Calculated properties

DD-r2SCANH with spin-orbit coupling run on Ba2YInTe5 (space group No. 36) finished: calculated band gap = 1.4 eV; vs experiment: band gap = 1.36 eV (powder, diffuse reflectance)
r2SCAN+rVV10 run on Sr2TcO4 (space group No. 139) finished: elongation of the equilibrium shape = 1, flatness of the equilibrium shape = 1.3, share of the equilibrium shape on its main form of face = 42 %, mean surface energy of the equilibrium shape = 1.231 J/m², formation energy of a 5 nm particle = -2.530 eV per atom
r²SCAN run on (01-12) MgNi6Si4 surface (space group No. 166), spin-paired calculation finished: surface energy = 1.4 J/m2
G0W0@r2SCAN (with r2SCAN's spin-orbit coupling added) run on Li2Ga2TeSe3 (space group C2) finished: calculated least direct gap by G0W0 with spin-orbit coupling = 3.36 eV, calculated excess of the least direct gap over the band gap by G0W0 with spin-orbit coupling = 0.00 eV
the study of a defect (r2SCAN, against HSE06's band edges) run on Bi2O2(SO4) (space group No. 15), Mg_i center finished: defect's formation energy in mid-gap, under the growth that favours it = 2.75 eV, interstitial's formation energy in mid-gap, from its element = -1.55 eV
HSE06 run on Ca6GaN5 (space group P63/mcm) finished: calculated band gap = 1.6 eV
r²SCAN run on BaP3 (space group C2/m) finished: electronic permittivity by r2SCAN = 8.71
r²SCAN run on Zn2SnSe4 (space group No. 121) finished: density = 5.19 g/cm³, energy above competing phases = 19 meV/atom, cohesive energy = 2.98 eV/atom
HSE06 run on PtTiO4 (space group No. 109) finished: calculated band gap = 2.3 eV
RPBE run on (110) magnesium scandium selenide spinel surface finished: adsorption energy of H by RPBE = 0.70 eV
r²SCAN run on Ca3Pd4Ge4 (space group No. 71) finished: volume = 19 Å³/atom
r²SCAN run on Ba4CoRe2O12 (space group No. 166) finished: calculated band gap = 0.6 eV
r2SCAN+rVV10 run on (110) antiperovskite La3AlC surface finished: work function = 2.2 eV
r²SCAN run on Pt5Ga3 (space group No. 65) finished: density = 16.53 g/cm³, energy above competing phases = 24 meV/atom, cohesive energy = 5.18 eV/atom, states at Fermi level = 0.31 per eV per atom
r²SCAN run on tribarium silicate (Ba3SiO5) (space group No. 140) finished: depth of the self-trapped hole's level = 1.25 eV, hole self-trapping energy = 0.50 eV
r2SCAN+rVV10 run on Ag16Hg7Sn8TaSe32 (space group No. 8) finished: calculated band gap = 0.1 eV
r²SCAN run on (010) Mg2IrO4 surface (space group No. 20) (remark: may be polar) finished: surface energy = 1.7 J/m2
r2SCAN, against HSE06's band edges run on zirconium tungstate (ZrW2O8) (space group No. 198), Te_Zr center finished: defect's donor level, below the conduction-band bottom = 2.97 eV, defect's deepest level, from the nearer band edge = 2.21 eV
r2SCAN+rVV10, against HSE06's band edges run on half-Heusler NbRhSn, H_i center finished: formation energy of interstitial H⁺ at the valence-band top = 0.43 eV
r²SCAN run on TbCu2Ga2 (space group No. 129) finished: share of the equilibrium shape on {001} = 1.1 %
r²SCAN run on Cd2Ge2As3P (space group C2) (remark: no self-trapped carrier was found) finished: hole self-trapping energy = 0.00 eV
r²SCAN run on Fe3Co2 (space group R-3m) finished: largest atomic moment = 3.00 μB, magnetisation = 2.47 T, size of the spin polarisation at Fermi level = 38 %, lead of parallel spins over the best other order = 231 meV per magnetic atom; vs experiment: Co0.4Fe0.6 (alloy): saturation magnetisation = 2.45 T (film, electrodeposited with boron reducer, as deposited)
r2SCAN+rVV10 run on defect chalcopyrite mercury gallium selenide finished: elongation of the equilibrium shape = 1.06, flatness of the equilibrium shape = 1, share of the equilibrium shape on its main form of face = 48 %, mean surface energy of the equilibrium shape = 0.56 J/m², formation energy of a 5 nm particle = -0.483 eV per atom, sphericity of the equilibrium shape = 0.95
HSE06 run on Ba2InGaO5 (space group No. 74) finished: complexity factor of the electrons in HSE06 = 1, electron mass in HSE06, in the lightest direction = 0.28 mₑ, electron mass in HSE06, in the heaviest direction = 0.30 mₑ, least vertical distance from the electrons' band to the next, near its edge, in HSE06 = 1.87 eV, assured complexity factor of the electrons in HSE06 = 1, assured density-of-states mass of the electrons in HSE06 = 0.29 mₑ